Calculations on NiCO$_{3}$ [Pna2$_{1}$] with r2SCAN+U yield a maximum sphere-projected spin moment of 1.71 μ_B and a relative energy of the lowest-lying non-altermagnetic spin structure (lowest altermagnet taken as zero) of -7.0 meV per magnetic atom. In experiments on NiCO3 (R-3c), the ordered moment is 1.9 μB (for Ni, at 4.5 K, by neutron diffraction, on a powder).

With DFT (r2SCAN), we obtain for Pd$_{3}$Pt$_{3}$Al$_{2}$ [Pmmm] an Im ε$_{inter}$ at ħω = 3 eV of 15 and an Im ε$_{inter}$ at ħω = 5 eV of 5.2.

With r2SCAN+U, we obtain for Co$_{5}$V$_{2}$O$_{8}$(OH)$_{4}$ [C2/m] an energy separation between the spin-up and spin-down valence band maxima of 0.09 eV and a conduction band edge splitting ΔE$_{c}$ between spin channels of 0.00 eV.

Calculations on CaCoIn$_{6}$ [P4/mmm] with DFT (r2SCAN) yield a mean net atomic charge of Ca from Bader analysis of 1.39 e, a mean net atomic charge of Co from Bader analysis of -0.46 e and a mean net atomic charge of In from Bader analysis of -0.15 e.